First-principles data

r²SCAN+U run on Li2 O12 V5 (space group #1) (remark: the magnetic order is undecided) finished: largest atomic moment = 0.76 μB, magnetisation = 0.13 T, lead of parallel spins over the best other order = 0.0 meV per magnetic atom
DFT-r2SCAN run on KMn3CuP3 (space group P4/nmm) finished: largest atomic moment = 3.60 μB, magnetisation = 0.00 T, size of the spin polarisation at Fermi level = 0.0 %, lead of parallel spins over the best other order = -353.5 meV per magnetic atom
r²SCAN+U run on CsVCl3 (cesium vanadium trichloride) (space group #194) finished: largest atomic moment = 2.46 μB, magnetisation = 0.00 T, lead of parallel spins over the best other order = -105.9 meV per magnetic atom; vs expt.: ordered moment = 1.97 μB (for V, extrapolated to 0 K, by neutron scattering)
DFT-r2SCAN run on Li2 O5 V2 Zr1 (space group #2) finished: largest atomic moment = 1.97 μB, magnetisation = 0.00 T, lead of parallel spins over the best other order = -297 meV per magnetic atom
DFT-r2SCAN run on CsCl-type NbRu finished: largest atomic moment = 0.43 μB, magnetisation = 0.18 T, size of the spin polarisation at Fermi level = 50 %, lead of parallel spins over the best other order = 17 meV per magnetic atom
r²SCAN+U run on Co1 Fe1 La1 O6 Sr1 (space group #11) finished: largest atomic moment = 3.72 μB, magnetisation = 0.61 T, lead of parallel spins over the best other order = 21 meV per magnetic atom
DFT-r2SCAN run on F13 Fe4 Rb3 (space group #139) finished: largest atomic moment = 3.62 μB, magnetisation = 0.00 T, size of the spin polarisation at Fermi level = 0.0 %
r²SCAN+rVV10 run on NaMnSb (space group P4/nmm) finished: largest atomic moment = 4.14 μB, magnetisation = 0.00 T, lead of parallel spins over the best other order = -338 meV per magnetic atom; vs expt.: ordered moment = 4.08 μB (powder, for Mn, 24 K, neutron diffraction)
r²SCAN+rVV10 run on NbI3 (space group P63/mcm) finished: largest atomic moment = 1.24 μB, magnetisation = 0.13 T, size of the spin polarisation at Fermi level = 75 %, lead of parallel spins over the best other order = 16 meV per magnetic atom
r²SCAN+U run on Co1 Cs4 O6 Ti1 (space group #38) finished: largest atomic moment = 2.93 μB, magnetisation = 0.00 T, lead of parallel spins over the best other order = -3 meV per magnetic atom
r²SCAN+U run on double perovskite bismuth nickel manganese oxide (space group #14) finished: largest atomic moment = 2.73 μB, magnetisation = 0.50 T, lead of parallel spins over the best other order = 18 meV per magnetic atom; vs expt.: Bi2NiMnO6 (monoclinic double perovskite, C2): saturation moment per atom = 0.41 μB (ceramic, 5 K, magnetic hysteresis loop)
DFT-r2SCAN run on Cu3 Mn1 Na4 O12 (space group #8) finished: largest atomic moment = 0.56 μB, magnetisation = 0.08 T, size of the spin polarisation at Fermi level = 55 %, lead of parallel spins over the best other order = 1 meV per magnetic atom